Computed values

rhombohedral AsSbSe2Te (space group R3m) by r²SCAN+D4 -> energy of formation -0.2 eV/atom
monoclinic Ge3Se4 (space group C2/m), (110) surface plane by r²SCAN+rVV10 -> surface energy 0.3 J/m2
URuGa (space group P-62m) by r2SCAN -> largest atomic moment 1.87 μB, magnetisation 0.43 T, size of the spin polarisation at Fermi level 5 %, lead of parallel spins over the best other order 18 meV per magnetic atom
TiMoAl6 (space group P4/mmm) by PBEsol -> bulk modulus 129 GPa
tetragonal SiTbTi (space group P4/nmm) by r2SCAN -> bulk modulus 93 GPa
cubic indium monotelluride (space group Fm-3m) by r²SCAN+rVV10 -> energy of the cheapest swap of two unlike atoms 1.39 eV
rhombohedral Cd4HgTe5 (space group R3m) by r2SCAN -> electronic permittivity by r2SCAN 8.70
tetragonal O4PaTm (space group P4/mmm) by r2SCAN -> volume 13 Å³/atom
hexagonal CdMg2Se3 (space group P63mc) by r²SCAN+rVV10 -> energy of formation -1.2 eV/atom
Tl2MnCl4 (space group I4/mmm), (116) surface by r²SCAN+rVV10 -> surface energy 0.3 J/m2
rhombohedral InSbTe3 (space group R3m) by vdW-DF3-opt2 -> volume 32 Å³/atom
CrSi2-type tantalum digermanide by PBEsol -> volume 16 Å³/atom; vs experiment: volume 15.79 Å³/atom (diffraction)
Ti3InC2 (space group P63/mmc), elements: metals by r2SCAN -> energy of the cheapest swap of two unlike atoms 4.81 eV
triclinic Ga20La12O47Se (space group P1) by HSE06 -> calculated least direct gap 3.56 eV, calculated band gap with spin-orbit coupling 3.54 eV, density 6.26 g/cm³, energy above competing phases 31 meV/atom
perovskite-type BInSc3, (100) surface plane, sites: 2 by RPA, on RPBE's structures -> adsorption energy of CO in the RPA -1.82 eV
Ti2VO5 (space group C2/c), (310) surface by r²SCAN+U+rVV10 -> surface energy 1.5 J/m2
ZrTi2Ge (space group P42/n), no spin by r2SCAN -> volume 18 Å³/atom
cubic Pb15SnTe16 (space group Im-3m) by HSEsol -> net moment 0.0 μB/atom
orthorhombic vanadium monoxide (space group Pmmn), double counting: following, kelvin: 600 by r²SCAN+DMFT at 600 K, paramagnetic -> paramagnet's gap by DMFT 2.5 eV, paramagnet's largest lasting local moment along one axis by DMFT 2.86 μB, largest instantaneous local moment along one axis by DMFT 2.94 μB
triclinic Ba4N4Zr (space group P-1) by HSE06 -> calculated band gap 1.8 eV
Ba2In2O5 (space group Ima2), gap: G0W0, wavelength: 589, thickness: 500 by an independent-particle absorption spectrum (r²SCAN, shifted to G0W0's gap) -> calculated height of the onset of absorption above the band gap 0.80 eV, refractive index at 589 nm 2.01, birefringence at 589 nm 0.086
B16As8P7N (space group I-4), (121) surface by r2SCAN -> surface energy 1.8 J/m2
Ca2Rh2Sb (space group C2/c) by r²SCAN, from the Fermi surface -> mean plasma frequency 2.50 eV
tetragonal BaO2Sr (space group I41/amd) by r2SCAN -> bulk modulus 83 GPa